Calculated properties

DD-RSH-CAM gives Ba2AsTaO6 [Fm-3m, no. 225] a theoretical band gap of 3.92 eV.
SevenNet-l3i5 (machine-learned potential) gives SrMgInAl2 [Imm2, no. 44] a lowest zone-center optical phonon frequency (negative if imaginary) of 73.28 1/cm.
GGA-PBEsol predicts that WTeO6 [R-3, no. 148] (remark: doubtful: two programs disagree under PBEsol) has a static dielectric constant κ of 32.9.
GGA-PBEsol gives IrGe [P63/mmc, no. 194] an atomic volume of 16.0 Å³ per atom. In the lab, IrGe (Pnma) shows a volume of 15.37 Å³/atom (diffraction).
HSE predicts that LaYGaZn [F-43m, no. 216] has an atomic volume of 25.0 Å³ per atom.
N12 predicts that Rb2KTlBr4 [P2/m, no. 10] (on the lattice of Rb2KTlI4) has a lowest zone-center optical phonon frequency (negative if imaginary) of -36.49 1/cm.
PBEsol0 predicts that Na4AgCl5 [R-3m, no. 166] (remark: without LO-TO splitting) has a top zone-centre optical mode of 253 1/cm.
HSE gives LaYSeS [R3m] a theoretical band gap of 0.00 eV.
HSE predicts that Cu2ZnSiSe4 [I-42m] has an E_form of -0.55 eV per atom.
GGA-PBEsol gives FeCo2AlC [P4/mmm, no. 123] (-2% biaxial strain in the (100) plane) an average DOS within approximately ±0.2 eV of the Fermi level of 0.688 states/eV per atom, a spin polarisation near the Fermi level of -23.40 %, a largest atomic spin magnetic moment of 0.342 μB, an energy relative to the unstrained structure of 15.77 meV per atom and an average of the two in-plane principal stresses (tension taken as positive) of -13.09 GPa.
HSE gives Sc2RuCo [Fm-3m] an average DOS within approximately ±0.2 eV of the Fermi level of 0.447 states/eV per atom and an avg. Fermi velocity v_F of 7.139 10⁵ m/s.
PET-MAD-S 1.6 (machine-learned potential) predicts that SrCaPtCu [F-43m, no. 216] has a Hill shear modulus of 21.21 GPa, a VRH-averaged elastic modulus E of 55.44 GPa, an elastic constant C11 of 77.32 GPa, an elastic constant C12 of 33.09 GPa, an elastic constant C44 of 20.63 GPa and a Poisson's ratio (Voigt–Reuss–Hill average) of 0.307.
r²SCAN predicts that Cu2GeS3 [Imm2, no. 44] has a lowest zone-center optical phonon frequency (negative if imaginary) of 68.52 1/cm, a mean κ_lat (T = 300 K) of 6.596 W/mK and an isotopically pure lattice thermal conductivity κ_pure at 300 K, averaged over x, y and z of 6.651 W/mK. Experiment gives Cu2GeS3 (high-temperature modification, F-43m) a thermal conductivity of 1.2 W/(m K) (sample with excess S).
GGA-PBEsol gives ZrVN [P3m1, no. 156] an atomic volume of 13.0 Å³ per atom.
GFN1-xTB (tight binding) predicts that GeBi2Te4 [R-3m, no. 166] (+1.5% uniaxial strain along [1-100]) has an atomic volume of 28.2 Å³ per atom. In experiments on unstrained GeBi2Te4 (R-3m), the volume is 29.61 Å³/atom (diffraction).
PBE0 gives Rb2NaInI4 [P2/m, no. 10] (+1.5% biaxial strain in the (100) plane) a theoretical direct band gap of 4.275 eV.
r²SCAN predicts that CaRuPtSi2 [I-4m2, no. 119] has an a-axis lattice constant of 4.096 Å, a unit-cell parameter c of 10.04 Å, a ρ of 7.733 g/cm³ and a nearest-neighbor distance averaged over all atoms of 2.553 Å.
DFT-LDA gives VRhSb [F-43m, no. 216] (at 2.5 GPa) a magnetic moment of 0.33 Bohr magnetons per atom.
GGA-PBEsol predicts that TaNi5 [C2/m, no. 12] has a Debye temperature from elastic constants of 428.0 K.
GGA-PBEsol gives TiAuIn2 [P4/mmm] a resistivity ρ at 300 K of 20.0 μΩ-cm.
r²SCAN+SOC predicts that ScPt2Ga [P63/mmc] has an average DOS within approximately ±0.2 eV of the Fermi level of 0.529 states/eV per atom.
GGA-PBEsol gives BeCd2S2Se [Imm2, no. 44] a lowest zone-center optical phonon frequency (negative if imaginary) of 46.40 1/cm.
HSE gives CaRh2GaSi [I4mm, no. 107] (at 10 GPa) a theoretical band gap of 0.00 eV.
HSE predicts that NaBr3 [P-1, no. 2] (remark: without LO-TO splitting) has a top zone-centre optical mode of 206 1/cm.
GGA-PBEsol predicts that Pb2Cd2S3Te [Pm, no. 6] (+3% uniaxial strain along [010]) has an energy relative to the unstrained structure of 2.747 meV per atom and a uniaxial stress σ (positive in tension) of 0.993 GPa.
LAK gives wurtzite InAs [P63mc] (-0.8% uniaxial strain along [0001]) a theoretical direct band gap of 0.311 eV. In the lab, InAs (wurtzite, P63mc) shows a band gap of 0.48 eV (nanostructure, 10 K, polarized photocurrent spectroscopy).
GGA-PBEsol predicts that ZnFeP2O7 [P1] has a theoretical band gap of 0.30 eV.
GGA-PBEsol predicts that Ga2Al3PSb4 [R3m, no. 160] has a lowest zone-center optical phonon frequency (negative if imaginary) of 36.24 1/cm.
rVV10 predicts that TiPtS3Se [P3m1, no. 156] (-1.6% biaxial strain in the (0001) plane) has an atomic volume of 20.1 Å³ per atom.
GGA-PBEsol predicts that Cs2K2ZnAs2 [R-3m, no. 166] has a Debye temperature from elastic constants of 143.1 K.
HSE gives BaGa2As2O7 [R32, no. 155] a theoretical band gap of 5.42 eV.
HSE gives YPdCdGe2 [F222, no. 22] an average DOS within approximately ±0.4 eV of the Fermi level of 0.192 states/eV per atom.